Simulation summary

Within PET-OMat-S (machine-learned potential), the (010) surface of VTaNbC3 [Imm2] (8.7 Å film) is found to have a surface energy of 1.06 J/m^2.
The (001) face of B1 ScN (11.2 Å thick film) was studied in PBEsol, where its nearest-neighbor distance averaged over all atoms equals 2.184 Å, its distance between the top and bottom atomic planes of the slab equals 8.830 Å and its minimum interatomic distance equals 2.162 Å.
Within PBE, As substituting for Ge in antifluorite Mg2Ge [Fm-3m] (1 in 8) is found to have a ΔE_sub of -0.47 eV.
Within PBE, SnZn2SiN4 [Pc] is found to have a calculated VBM–CBM gap of 1.44 eV.
cubic AlAs was studied in r²SCAN, where its cell volume per atom equals 22.9 Å³/atom. In the lab, it shows a volume of 22.67 Å³/atom (diffraction).
Within rSCAN, the (11-20) face of Al2PSb [R3m] (4.1 Å thick film) is found to have an ionization potential of 5.83 eV.
Within r²SCAN, the point defect Zn_In in In4CdMgS8 [F-43m] (12.5% Zn-doped) is found to have a net spin magnetisation per cell of 0.994 μ_B and a highest spin moment of any atom of 0.092 μ_B.
The (010) face of chalcostibite CuSbS2 [Pnma] (9.6 Å thick film) was studied in PW91, where its surface energy equals 0.33 J/m^2.
The point defect Bi_Sn in Si2GeSn [P-4m2] (doped at 1 in 8, biaxially strained by +0.75% in the (001) plane) was studied in PBE, where its calculated energy gap between occupied and unoccupied states equals 0.000 eV.
The point defect Sb_Si in Ba3SiO5 [I4/mcm] (1 in every 4 substituted) was studied in r²SCAN, where its net spin magnetisation per cell equals 1 μ_B and its highest spin moment of any atom equals 0.237 μ_B.
Within PBEsol, the (001) face of TiGeSi [C2/c] (6.5 Å thick film) is found to have a work function Φ of 4.02 eV.
Within PBEsol, the point defect Zn_Hg^× in HgZn2SeTe2 [P3m1] (24-atom host supercell, chemical potentials taken from the elemental phases) is found to have an E_form of -0.75 eV.
AlInO3 [R3c] was studied in SevenNet-0 (machine-learned potential), where its cell volume per atom equals 10.6 Å³/atom.
Within rev-vdW-DF2, an atomically thin sheet of Ge2NBr [Pmn2_1] (2 ML) is found to have an electron affinity (EA) of 4.56 eV.
Within PBEsol, AlYO3 [R-3c] is found to have a harmonic average of the effective mass of holes over crystal directions of 0.933 m₀.
Within EAM (force field), the (001) face of face-centered cubic Au (8.3 Å thick film) is found to have a surface energy of 0.62 J/m^2. In experiments on Au (Fm-3m), the mean surface energy is 1.39 J/m² (at the melting point).
Within PBEsol, S substituting for N (site 2 of 4) in Ge3Si3N8 [C2] (1 in 16) (remark: doubtful) is found to have a ΔE_sub of 3.73 eV.
Within PBE0@PBE, Ga substituting for In in a sheet of InSe (1 in 16) is found to have an ionization potential of 6.14 eV.
The (11-20) face of ferroelectric TaLiO3 [R3c] (5.2 Å thick film) was studied in r²SCAN (remark: doubtful: it includes the strain energy of another functional's geometry), where its surface energy equals 1.21 J/m^2.
The (11-20) surface of RuRh [R-3m] (6.7 Å film) was studied in PBEsol, where its work function Φ equals 4.48 eV.
BiSbSe2Te [R3m] was studied in optB88-vdW, where its effective mass of electrons equals 0.12 m₀.
SnGe3S7Se [P3m1] was studied in PET-OMAD-S+D3(BJ) (machine-learned potential), where its K0 equals 48 GPa.
The (100) face of NiPdGe2 [Pmn2_1] (7.1 Å thick film) was studied in PBEsol, where its density of states within about 0.2 eV of the Fermi energy equals 0.477 states/eV per atom.
Within r²SCAN, the point defect Hf_Nb in NbTaC2 [P-6m2] (11.1% Hf-doped) is found to have a density of states within about 0.4 eV of the Fermi energy of 0.663 states/eV per atom.
Within PBE, Cr2BaAs2 [I4/mmm] (remark: not the ground state) is found to have a cell volume per atom of 22.0 Å³/atom.
Within PET-OMat-S (machine-learned potential), the point defect Ge_Si^× (4-fold site) in Si2CGe [R3m] (+0.5% biaxial epitaxial strain on (0001) (ordered-phase indexing), 28-atom simulation cell, elemental phases as reference) is found to have an E_form of 0.54 eV.
A sheet of Bi2InSbTe6 [Pm] (2 layers) was studied in HSE06, where its calculated minimum direct band gap equals 0.838 eV.
The point defect V_Sb^× (next to 1 Se and 5 Te) in Sb4SeTe5 [P-1] (30-atom host supercell) was studied in r2SCAN+D3(BJ), where its mean outward relaxation of the nearest neighbours around the defect equals -0.019 Å and its greatest distance moved by any host atom equals 0.221 Å.
InGaAl2O6 [R32] was studied in HSE06@PBE, where its calculated VBM–CBM gap equals 4.33 eV.
The point defect Ga_In (site 2 of 4) in In7As4Sb3 [P1] (1 in every 14 substituted) was studied in AM05 (remark: doubtful: it includes the strain energy of another functional's geometry), where its ΔE_sub equals -0.03 eV.
The (10-10) face of NiAs-type MgTe (7.2 Å thick film) was studied in PBEsol, where its ionization potential equals 5.64 eV.
Within revPBE+D3(BJ), Zn2MgSrRb4F12 [I4/mmm] (remark: doubtful) is found to have a harmonic average of the effective mass of holes over crystal directions of 1.401 m₀.